| compound | space group | case | functional | remark | result | experimental value |
|---|---|---|---|---|---|---|
| berndtite (S₂Sn) | P3̄m1 | (0001) biaxial strain, ε∥ = +2.4%, ε⊥ = 0 | PBE+D3(BJ) | doubtful | average ε∞ 8.049 | unstrained S2Sn (P-3m1): electronic permittivity 7.6 (in the basal plane) |
| KNbO₃ | Amm2 | strained +4.5% in shear between [001] and [010] | PBE | - | average ε∞ 5.197 | unstrained KNbO3 (Amm2): electronic permittivity 4.5 (single crystal, at 1060 nm, square of refractive index at 1.06 um) |
| wurtzite MgO | P6₃mc | strained +5.4% in shear between [11̄00] and [0001] | PBE+D3(BJ)-ATM | - | average ε∞ 3.037; isotropically averaged refractive index n(λ → ∞) 1.743 | unstrained MgO (Fm-3m): refractive index 1.7 (approximate); unstrained MgO (cubic, Fm-3m): electronic permittivity 2.964 |
| BiKTe₂ | R3̄m | +1.6% (0001) biaxial strain | PBE | doubtful | average ε∞ 11.50; isotropically averaged refractive index n(λ → ∞) 3.392 | - |
| cubic O₃SrTi | - | +1% (001) biaxial strain | PBE | - | average ε∞ 6.258 | unstrained O3SrTi (Pm-3m): electronic permittivity 6.1 (refractive index squared) |
| tetragonal HfO₂ | - | +3% (001) biaxial strain | LDA | - | average ε∞ 5.082 | unstrained HfO2 (phase not stated): electronic permittivity 4 (from refractive index squared) |
| AlSb | F-43m | - | LDA | - | average ε∞ 11.80; isotropically averaged refractive index n(λ → ∞) 3.434; optical anisotropy Δn (ne − no) 0.000 | electronic permittivity 10.24 (cubic), refractive index 3.445 (at 1100 nm, 300 K, transmission and reflectance) |
| Al₄As₂PSb | Pmm2 | +2.4% strain along [100], no Poisson relaxation | PBEsol | doubtful | average ε∞ 10.28 | - |
| ZnO | F-43m | - | PBE | doubtful | average ε∞ 5.954 | ZnO (wurtzite, P63mc): electronic permittivity 3.75 |
| bromargyrite (AgBr) | - | - | PBE | - | average ε∞ 5.881; isotropically averaged refractive index n(λ → ∞) 2.425; optical anisotropy Δn (ne − no) 0.000 | electronic permittivity 4.62 (298 K), refractive index 2.2 (at 10000 nm) |
| wurtzite AlN | P6₃mc | - | PBEsol | - | average ε∞ 4.603; isotropically averaged refractive index n(λ → ∞) 2.145; optical anisotropy Δn (ne − no) 0.053 | electronic permittivity 4.6, refractive index 2.15 (infrared) |
| MoSe₄W | P6̄m2 | +2.4% (0001) biaxial strain | PBE+D3(BJ) | doubtful | average ε∞ 14.03; isotropically averaged refractive index n(λ → ∞) 3.746 | - |